Calculated properties

monoclinic Cs₅PaO₆ (space group C2/m, monoclinic)
functional: r2SCAN+rVV10
formation energy: -2.1 eV/atom

monoclinic Sb₃O₆TeCl (space group Cm, monoclinic)
functional: r2SCAN+rVV10
formation energy: -1.3 eV/atom

C22H40N10O8 (space group P-1)
functional: r2SCAN+rVV10
formation energy: -0.4 eV/atom

orthorhombic La₃Sn₄ (space group Cmcm, orthorhombic)
functional: r²SCAN
formation energy: -0.9 eV/atom

CaAcAsH2 (space group Cmcm)
functional: r²SCAN
formation energy: -1.1 eV/atom

hexagonal Re₆RhPt (space group P6̄m2, hexagonal)
functional: r²SCAN
formation energy: -0.2 eV/atom

tetragonal Hf₃Ru₂Zn (space group P4/mmm, tetragonal)
functional: r²SCAN
formation energy: -0.6 eV/atom

tetragonal BaAg₆As₂ (space group P4/mmm, tetragonal)
functional: r²SCAN
formation energy: -0.3 eV/atom

tetragonal CaLa₂As₂ (space group P4/mbm, tetragonal)
functional: r2SCAN+rVV10
formation energy: -1.5 eV/atom

hexagonal Mg₅Pd₂ (space group P6₃/mmc, hexagonal)
functional: r²SCAN
formation energy: -0.5 eV/atom
experiment: formation enthalpy = -328 kJ/mol (Mg5Pd2 intermetallic, 298 K, solution calorimetry in liquid Al)

Be (space group P63/mmc)
functional: r²SCAN
formation energy: 0.0 eV/atom

tetragonal La₂Pd₄AuP₃ (space group P4̄m2, tetragonal)
functional: r²SCAN
formation energy: -0.9 eV/atom

monoclinic Zr₄Ir₃Pt (space group Pm, monoclinic)
functional: r²SCAN
formation energy: -1.0 eV/atom

Ag3GaAl2 (space group Pmmn)
functional: r²SCAN
formation energy: 0.0 eV/atom

tetragonal Nb₄Co₅Bi₅ (space group I4̄, tetragonal)
functional: r²SCAN
formation energy: 0.0 eV/atom

trigonal rubidium hexafluoroplatinate(IV) (Rb₂PtF₆) (space group P3̄m1, trigonal)
functional: r²SCAN
formation energy: -2.4 eV/atom

cubic Bi₄Mn₆O₁₉ (space group I23, cubic)
functional: r2SCAN+U
formation energy: -1.6 eV/atom

orthorhombic Gd₃Co (space group Pnma, orthorhombic)
functional: r²SCAN
formation energy: 0.0 eV/atom

tetragonal Mg₂In₈Bi (space group P4/mmm, tetragonal)
functional: r²SCAN
formation energy: 0.0 eV/atom

triclinic MnP₂O₇ (space group P1̄, triclinic)
functional: r2SCAN+U
formation energy: -2.2 eV/atom

monoclinic Sr₃Mg₇Ge₄ (space group C2/m, monoclinic)
functional: r²SCAN
formation energy: -0.4 eV/atom

triclinic C₁₈H₂₄CuN₂O₁₂ (space group P1̄, triclinic)
functional: r2SCAN+rVV10
formation energy: -0.5 eV/atom

Ti6MnFe5 (space group Cmmm)
functional: r²SCAN
formation energy: -0.2 eV/atom

cubic KAg₃ZrS₄ (space group P4̄3m, cubic)
functional: r2SCAN+rVV10
formation energy: -0.9 eV/atom